Simulation summary

Calculations on In4Bi [P-3m1] (-1.6% uniaxial strain along [1-100]) with MACE-MPA-0 (machine-learned potential) (remark: without LO-TO splitting) yield a top zone-centre optical mode of 89 cm^-1. Calculations on Ge3S5Se [Cm, monoclinic] with HSEsol yield a calculated Eg of 0.89 eV. With PBEsol, we obtain for In2Al2N3As [Cmm2, orthorhombic] a lowest optical phonon frequency at Γ (imaginary shown as negative) of 85.33 cm^-1. With PBEsol, we obtain for PNbO4 [I41/a, tetragonal] a lowest optical phonon frequency at Γ (imaginary shown as negative) of -142.2 cm^-1. Calculations on Cu2Al2SeSTe2 [C2, monoclinic] with PBE0 yield a volume of 23.6 Å^3/atom. With SevenNet-0 (machine-learned potential), we obtain for BaTiN2 [P4/nmm, tetragonal] (remark: without LO-TO splitting) a top zone-centre optical mode of 755 cm^-1. With PBEsol, we obtain for FeIr7 [Fm-3m, cubic] (remark: not the ground state) a K0 of 342 GPa. Calculations on KClF6 [R-3, rhombohedral] with r2SCAN+D4 yield a static k value of 10.6. With HSE06, we obtain for MgHg2Cd2S5 [Imm2, orthorhombic] a volume of 25.1 Å^3/atom. With PET-OMAD-S (machine-learned potential), we obtain for CuAgZnGeS4 [I-4, tetragonal] (remark: without LO-TO splitting) a top zone-centre optical mode of 357 cm^-1. With PET-OMat-S (machine-learned potential), we obtain for Na2ZnGeTe4 [I-4, tetragonal] a formation enthalpy of -0.50 eV per atom. With r²SCAN, we obtain for In5P4Sb [Imm2, orthorhombic] a calculated Eg of 0.30 eV. Calculations on Cu2InGaO4 [P2/m] with MS0 yield a me* of 0.49 m₀. With PET-OMat-S (machine-learned potential), we obtain for wurtzite BP [P63mc] (-1.6% uniaxial strain along [11-20]) an E(ε) − E(0) of 3.610 meV per atom and a uniaxial stress (tension positive) of -6.126 GPa. Calculations on CuBi2MnO6 [C2/m, monoclinic] with HSE06 (remark: not the ground state) yield a calculated Eg of 1.99 eV. With r²SCAN, we obtain for BeCdZn2Se4 [R3m, rhombohedral] a volume of 22.8 Å^3/atom. With r2SCAN+D3(BJ)-ATM, we obtain for TaNb2Mo3Al2 [C2] a formation enthalpy of -0.25 eV per atom. Calculations on Au2CuSn [R3m] with r²SCAN yield a mean density of states in a window of roughly ±0.2 eV centred on EF of 0.329 states/eV per atom, a Fermi velocity averaged over the Fermi surface of 10.10 10⁵ m/s, a directionally averaged bare plasma frequency of 7.372 eV, an unscreened plasma energy in the basal plane of 7.530 eV, a c-axis unscreened plasma energy of 7.047 eV and a direction-averaged ρλ of 10.40 10⁻¹⁶ Ω m². With PBEsol, we obtain for Mg2CdZnTe4 [P-4m2] a K0 of 40 GPa. Calculations on Hf3IrAl3Si2 [P-62m] with r²SCAN yield a mean density of states in a window of roughly ±0.2 eV centred on EF of 0.549 states/eV per atom. With r2SCAN+SOC, we obtain for YCuSSe [Cmm2, orthorhombic] a volume of 21.9 Å^3/atom. With PET-OMat-S (machine-learned potential), we obtain for CaZrO3 [R-3, rhombohedral] an elastic stiffness coefficient c44 of 51.80 GPa, a Voigt-Reuss-Hill Poisson ratio ν_VRH of 0.305, a longitudinal sound speed in the polycrystalline material of 6.844 km/s, a polycrystalline transverse sound velocity of 3.628 km/s and a Debye temperature from elastic wave velocities of 501.2 K. Calculations on Ni3PdIn8 [Pm-3m] with HSE06 yield a volume of 20.2 Å^3/atom. With PBEsol, we obtain for MgAg2SiS4 [I-4] a calculated Eg of 1.72 eV. Calculations on RbNaBr2 [P4/nmm, tetragonal] with LDA yield a formation enthalpy of -1.94 eV per atom. Calculations on Pb3SnSeTe3 [P4/mmm, tetragonal] (+3% biaxial strain parallel to (001)) with GFN1-xTB (tight binding) yield a volume of 29.7 Å^3/atom. With r²SCAN, we obtain for Ta3NbV2N6 [P-6] a volume of 10.7 Å^3/atom. With LDA, we obtain for La4Se3O4 [Amm2, orthorhombic] a calculated Eg of 1.12 eV. Measurements on it find a band gap of 1.9 eV (powder, diffuse reflectance). With PBEsol, we obtain for AgAlS2 [R3m, rhombohedral] an energy relative to the I-42d phase of 43.99 meV per atom. Calculations on Ti4Pd3PtGe4 [P-43m] with HSE06 yield a formation enthalpy of -0.82 eV per atom. Calculations on In5AlP4As2 [P3m1] with PBEsol yield a K0 of 66 GPa. With r²SCAN, we obtain for LuGeNO2 [Imma] (on the lattice of LaGeNO2) (remark: without LO-TO splitting) a top zone-centre optical mode of 657 cm^-1.